Simulation summary

formula	space group	system	functional	remark	average volume per atom [Å^3/atom]	experiment
Al₂AsBi	R3m, rhombohedral	-	PET-OMat-S (machine-learned potential)	-	28.3	-
CrSBr (chromium thiobromide)	Pmmn, orthorhombic	-	DFT (LDA)	-	20.9	-
KCu₄In₆	P6̄m2, hexagonal	-	DFT (PBEsol)	-	20.3	-
BiAlPAs	Pmm2, orthorhombic	at a pressure of 0.5 GPa	SevenNet-l3i5 (machine-learned potential)	-	28.0	-
CuAu-I AlGaAs₂	-	uniaxial [100] strain of -1%	PET-OMAD-S+D3(BJ) (machine-learned potential)	-	22.0	-
1T-SnSe2	P-3m1	-2.25% uniaxial strain along [0001]	PBE+D3(BJ)	-	25.2	unstrained SnSe2 (P-3m1): volume 25.64 Å³/atom (diffraction)
anatase-type zirconium(IV) oxide	I4₁/amd, tetragonal	-	DFT (r2SCAN)	-	14.4	ZrO2 (P21/c): volume 11.88 Å³/atom (diffraction)
In3Sn2	Fmmm	-	SevenNet-0 (machine-learned potential)	doubtful: it relaxed to a cell whose proportions differ from the given one's by over 8%	27.5	-
Hf₃Zr₃SiN₇	I4mm, tetragonal	-	DFT (PBE)	-	11.6	-
SnGe₉	R3m, rhombohedral	uniaxial [11̄00] strain of -3.6%	DFT (PBEsol)	-	23.6	-
Ba₂SrNb₃O₉	P3̄m1, trigonal	-	DFT (PBE)	-	13.9	-
Ga2SeS	P63mc	+2% uniaxial strain along [1-100]	SevenNet-l3i5+D3(BJ) (machine-learned potential)	-	23.3	-
Hf₃Zr₂N₅	C2/m, monoclinic	ε_biax = +3% in the (001) plane	SevenNet-l3i5 (machine-learned potential)	-	12.3	-
InBN₂	P6̄m2, hexagonal	-	rVV10	-	15.7	-
TaNbW2	P2/m	-	PET-OMAD-S (machine-learned potential)	-	16.5	-
VSn₄S₉Se	P3m1, trigonal	-	PBE+D3(BJ)	-	21.7	-
GdIn₃	Pm3̄m, cubic	-	CHGNet 0.3.0 (machine-learned potential)	-	25.5	-
Y₃Sc₂InN₆	Cm, monoclinic	ε_biax = +1% in the (001) plane	DFT (PBEsol)	-	13.2	-
SiC (carborundum)	Imm2, orthorhombic	ε_biax = -1.5% in the (001) plane	DFT (PBEsol)	-	10.7	unstrained SiC (R3m): volume 10.33 Å³/atom (diffraction)
zinc-blende ZnSe	F-43m	-	DFT (PBEsol)	-	22.4	volume 22.76 Å³/atom (diffraction)
In₃AlS₄	I4̄2m, tetragonal	-	PET-OMat-S (machine-learned potential)	-	25.2	-
CdRuP₂	R3m, rhombohedral	-	DFT (PBE)	-	21.2	-
Sc4Ir7Co	C2/m	+1.6% uniaxial strain along [001]	MACE-MPA-0 (machine-learned potential)	-	16.5	-
Mo₂S₃Se	Imm2, orthorhombic	-	GFN1-xTB (tight binding)	doubtful: it relaxed to a cell whose proportions differ from the given one's by over 8%	18.5	-
W₂CTa	R3̄m, rhombohedral	-	PET-OMAD-S (machine-learned potential)	-	13.9	-
Cs₂LiSbCl₆	P4/mmm, tetragonal	P4/mmm configuration, 33% heteroatomic pairs	PBE+D3	-	31.2	-
Sr₂PbTiO₆	P4mm, tetragonal	uniaxial [100] strain of +1%	DFT (PBEsol)	-	14.0	-
GdB₁₂ (gadolinium dodecaboride)	Fm3̄m, cubic	uniaxial [110] strain of +2%	MACE-MPA-0 (machine-learned potential)	-	8.3	-
Zr₄Al₂CO	P3̄1m, trigonal	-	MACE-MPA-0 (machine-learned potential)	-	16.8	-
BaCaZr₂O₆	P4/mmm, tetragonal	at a pressure of 4 GPa	PET-OMat-S (machine-learned potential)	-	14.3	-
TaMoN₂	P6̄, hexagonal	uniaxial [112̄0] strain of +1%	DFT (PBEsol)	-	11.0	-
TiAlC₂	P4/mmm, tetragonal	-	DFT (PBEsol)	-	9.8	-